Computed values

## anti-CdI2-type dititanium monoxide (101̄0) surface [P3̄m1, no. 164], thickness t = 10.3 Å
LDA results
work function: 3.37 eV

## NaMnP [P4/nmm], (100) surface, 5.6 Å film
PBE results
work function: 3.12 eV

## 3R-niobium(IV) sulfide [R3m, no. 160], 2D sheet, thickness 1 layer
r2SCAN+D3(BJ) results
work function: 6.21 eV

## 2H-TaS2 [P63/mmc], sheet, 1 layer
PBE results
work function: 6.00 eV
observed: TaS2 (P63/mmc): work function 5.6 eV

## hexagonal AlZr (112̄0) surface [P6̄m2, no. 187], thickness t = 10.8 Å
optB86b-vdW results
work function: 3.36 eV

## tetragonal NiCuAl₂ (110) surface [P4/mmm, no. 123], thickness t = 6.1 Å
PBE results
work function: 4.69 eV

## rhombohedral Nb₂CN (101̄0) surface [R3̄m, no. 166], thickness t = 5.4 Å
PBEsol results
work function: 4.28 eV

## tetragonal cobalt distannide (101) surface [I4/mcm, no. 140], thickness t = 8.2 Å
PBE results
work function: 4.31 eV

## orthorhombic NiGe [Pnma], (100) surface, 5.3 Å film
PBEsol results
work function: 4.52 eV

## orthorhombic CaGa (100) surface [Cmcm, no. 63], thickness t = 7.9 Å
PBE results
work function: 3.02 eV

## rhombohedral LaY (112̄0) surface [R3m, no. 160], thickness t = 7.4 Å
r²SCAN results
work function: 2.81 eV

## WMoSi4 [Cmmm], (100) surface, 6.7 Å film
PBE results
work function: 4.24 eV

## ordered Zr₀.₅Ti₀.₅Se₂, Al_Ti defect in a sheet, in-plane strain εxx = εyy = +0.5%, 25% Al
PBEsol results
work function: 5.75 eV

## NiAs-type chromium monoantimonide (112̄0) surface [P6₃/mmc, no. 194], thickness t = 8.0 Å
PBE results
work function: 4.57 eV

## WMo₂S₂Se₄, neutral W_Se defect (next to 1 Mo and 2 W) in a sheet, simulation box of 27 atoms
PBE results
remark: doubtful
work function: 4.10 eV

## orthorhombic ordered Ta₀.₅Nb₀.₅As₀.₅P₀.₅ (010) surface [Imm2, no. 44], thickness t = 10.2 Å
PBEsol results
work function: 4.67 eV

## orthorhombic NiSn (010) surface [Pnma, no. 62], thickness t = 9.5 Å
LDA results
work function: 4.80 eV

## triclinic MgSi (010) surface [P1̄, no. 2], thickness t = 11.5 Å
PBEsol results
work function: 3.26 eV

## hafnium(IV) carbide, film, in (001) orientation,, thickness ~14 Å, Nb replacing the outermost Hf atoms
PBEsol results
work function: 3.81 eV

## β-Sn3N4 [P63/m], (10-10) surface, 7.6 Å film
LDA results
work function: 6.16 eV

## PbBi, film, in (010) orientation,, around 13 Å in thickness, indices relative to the ordered structure's axes, outermost Pb exchanged for In
PBEsol results
work function: 4.07 eV

## monoclinic Nb₂Cr₂CN (010) surface [P2₁/m, no. 11], thickness t = 7.6 Å
PBEsol results
remark: doubtful
work function: 4.03 eV

## orthorhombic Ti₃Co₂NiSi₃ (110) surface [Amm2, no. 38], thickness t = 5.2 Å
r²SCAN results
work function: 4.09 eV

## CaPd2As2 [I4/mmm], (100) surface, 6.4 Å film
r²SCAN results
remark: doubtful
work function: 4.01 eV